First-principles data

[HSE06] AgI [P3m1]: theoretical bandgap energy = 2.2 eV; vs experiment: AgI (phase not stated): band gap = 2.8 eV (direct)
[r2SCAN] tetragonal Al2 Fe1 Zr5 [I4/mcm]: theoretical bandgap energy = 0.0 eV
[HSE06] tetragonal Ge1 Li2 Pb1 S4 [I-42m]: theoretical bandgap energy = 3.1 eV; vs experiment: band gap = 2.41 eV
[r2SCAN+D4] triclinic Cl2 H2 P1 [P1]: theoretical bandgap energy = 3.5 eV